Simulation summary

Compound; Symmetry; System; Method; Atomic volume [Å^3/atom]; experiment
Ag₃Au₃GaSb; R3m, no. 160; -; DFT (PBEsol); 18.1; -
PdNi3SiGe3; Pm; -; MACE-MPA-0 (machine-learned potential); 14.0; -
rock salt yttrium antimonide; Fm3̄m, no. 225; -; r2SCAN meta-GGA; 30.0; volume = 29.28 Å³/atom (diffraction)
KCr₂O₄; Pnma, no. 62; -; PBE+U; 11.4; -
ruthenium tetroxide; C2/c, no. 15; uniaxially strained by +0.8% along [001]; PET-OMAD-S+D3(BJ) (machine-learned potential); 14.9; -
ZrNbCN; P4/mmm, no. 123; ε_biax = +1% in the (001) plane; DFT (PBEsol); 11.7; -
ZrCu; P4/nmm, no. 129; -; EAM (force field); 16.5; -
InSbSeTe₂; Imm2, no. 44; -; PET-MAD-S 1.6 (machine-learned potential); 29.2; -
HgZn₅Te₆; Cm, no. 8; ε_biax = -1% in the (100) plane; Stillinger-Weber (force field); 28.9; -
ordered Ta₀.₅Nb₀.₅P; Imm2, no. 44; ε_biax = +2.4% in the (010) plane; SevenNet-0 (machine-learned potential); 16.5; -
TaReS3Se; P3m1; -; PBE+D3(BJ); 18.6; -
zirconium tetrachloride; P2/c, no. 13; -; DFT-LDA; 24.6; volume = 27.82 Å³/atom (diffraction)